Q: What does PBEsol give for a neutral cadmium vacancy defect (Vac_Cd) (site 4 of 6) in MgCd6Se6Te (space group R3m) (42-atom cell, chemical potentials of the pure elements)?
A: The formation energy is 3.38 eV.

Task: estimate the TM result for MgRh2Si (space group Cmcm).
Answer: density of states within about 0.4 eV of the Fermi level 0.520 states/eV per atom

Q: What does HSE12s give for RbNbCl6 (11-20) (space group R-3m) (4.8 Å thick film)?
A: The theoretical band gap is 3.70 eV.

Task: estimate the SevenNet-l3i5 (machine-learned potential) result for Ir2Si (space group Pnma).
Answer: formation energy -0.47 eV per atom

Task: estimate the PET-MAD-S 1.6 (machine-learned potential) result for Sc6Sb5Te (010) (space group C2/m) (12.3 Å thick film).
Answer: surface energy 1.17 J/m²

Task: estimate the vdW-DF3-opt2 result for Cd substituting for Tc in VTc (space group Pm-3m) (1 in 16) (remark: doubtful: it includes the strain energy of another functional's geometry).
Answer: substitution energy 2.31 eV

Q: What does rVV10 give for a neutral Te vacancy (site 1 of 3) in Hf2TiSe3Te3 (space group P3m1) (36-atom cell)?
A: The density of states within about 0.4 eV of the Fermi level is 0.408 states/eV per atom.

Q: What does r2SCAN give for indium-site cadmium (Cd_In) in InAu2Bi (space group Pmmn) (substitution level 1/8)?
A: The lattice constant a is 4.460 Å, the lattice constant b is 5.560 Å, the lattice constant c is 7.738 Å, the mean distance from the doped site to its 6 nearest neighbours is 2.869 Å and the change in volume per atom is -0.196 %.

Task: estimate the LDA result for Na5InO4 (010) (space group Pmmn) (7.6 Å thick film).
Answer: ionization potential 3.91 eV

Task: estimate the PET-OMat-S (machine-learned potential) result for Mg3Lu4Co2 (space group P2/m).
Answer: formation energy -0.18 eV per atom

Q: What does r2SCAN give for the (11-20) surface of CsCrVCl6 (space group P312) (6.2 Å film)?
A: The electron affinity is 4.97 eV.

Q: What does PBEsol give for Ca4PdIn (001) (space group C2/c) (8.4 Å thick film)?
A: The density of states within about 0.2 eV of the Fermi level is 0.696 states/eV per atom.

Q: What does B3LYP give for a neutral Se vacancy (next to 1 Ag) in CaLaAgSe3 (space group P21/m) (24-atom cell)?
A: The theoretical widest gap near the Fermi level is 1.742 eV and the theoretical gap between filled and empty levels is 1.742 eV.

Q: What does GLLB-SC give for an atomically thin sheet of WMoS4 (space group Pc) (2 monolayers)?
A: The theoretical smallest direct gap is 2.322 eV.
Experiment gives bulk WMoS4 (alloy, P63/mmc) a smallest direct gap of 1.92 eV (80 K, reflectance).

Task: estimate the revPBE0 result for a neutral beryllium-on-tellurium antisite defect (Be_Te) in BeZnTe2 (space group P-4m2) (32-atom simulation cell).
Answer: theoretical widest gap near the Fermi level 1.523 eV, theoretical gap between filled and empty levels 1.523 eV, net spin moment of the cell 2 μB and largest spin moment on one atom 0.440 μB

Q: What does SevenNet-l3i5 (machine-learned potential) give for BaPbAlBiO6 (space group F-43m) (remark: doubtful: the cell and its end members may not have kept one structure)?
A: The energy of mixing from Ba2AlBiO6 and Pb2AlBiO6 in the Fm-3m structure is 5.563 meV/atom.

Task: estimate the RPA@r2SCAN result for GeTiO4 (space group Pmmm).
Answer: formation energy -2.52 eV per atom

Q: What does r2SCAN+rVV10 give for ScPtNiSn (space group F-43m)?
A: The volume is 16.3 Å³ per atom.

Task: estimate the r2SCAN result for a neutral scandium-on-zirconium antisite defect (Sc_Zr) in Sc2ZrPd (space group P4/mmm) (32-atom simulation cell).
Answer: density of states within about 0.4 eV of the Fermi level 1.026 states/eV per atom

Task: estimate the r2SCAN result for La2Ir4GeAs3 (space group P-4m2).
Answer: density of states within about 0.4 eV of the Fermi level 0.500 states/eV per atom

Task: estimate the HSE06 result for sulfur-site phosphorus (P_S) in a sheet of niobium disulfide (NbS2) (substitution level 1/24).
Answer: density of states within about 0.4 eV of the Fermi level 0.208 states/eV per atom

Q: What does BLYP give for Nb2Co3Zn2 (0001) (space group R-3m) (12.6 Å thick film) (remark: doubtful: it includes the strain energy of another functional's geometry)?
A: The surface energy is 0.85 J/m².

Task: estimate the HSE06 result for the (010) surface of La3Pt4Ge2 (space group C2/m) (4.3 Å film).
Answer: density of states within about 0.2 eV of the Fermi level 0.469 states/eV per atom

Task: estimate the PBEsol result for BaZnAl3 (space group I4mm).
Answer: density of states within about 0.4 eV of the Fermi level 0.368 states/eV per atom

Q: What does HSEsol give for Cd4IBr7 (space group Pm)?
A: The theoretical band gap is 3.13 eV.

Q: What does PET-OMAD-S (machine-learned potential) give for the (100) surface of ZnIn2GeN4 (space group I-42m) (7.1 Å film)?
A: The surface energy is 2.41 J/m².

Q: What does PBEsol give for copper-site scandium (Sc_Cu) in 2H beta-CuCNS (substitution level 1/8)?
A: The net spin moment of the cell is 1.999 μB and the largest spin moment on one atom is 0.511 μB.

Task: estimate the HSE06 result for a neutral bromine-on-molybdenum antisite defect (Br_Mo) in Mo3S3Br (space group R-3) (28-atom simulation cell).
Answer: density of states within about 0.4 eV of the Fermi level 0.276 states/eV per atom

Q: What does HSE06 give for Ga substituting for Sn in SiSn (space group Pmna) (1 in 16)?
A: The density of states within about 0.4 eV of the Fermi level is 0.070 states/eV per atom.

Q: What does r2SCAN give for Mn2ZrGe2 (100) (space group I4/mmm) (5.6 Å thick film)?
A: The net magnetic moment is 1.45 μB per atom.

Task: estimate the r2SCAN result for tungsten-site gold (Au_W) in WRh3 (space group P6_3/mmc) (substitution level 1/6).
Answer: density of states within about 0.4 eV of the Fermi level 0.837 states/eV per atom

Task: estimate the PET-OMat-S (machine-learned potential) result for LaPdCuGa (space group R3m).
Answer: elastic constant C44 19.51 GPa, Poisson's ratio (Hill average) 0.341, longitudinal speed of sound in a polycrystal 3.762 km/s, transverse speed of sound in a polycrystal 1.847 km/s and elastic Debye temperature 225.4 K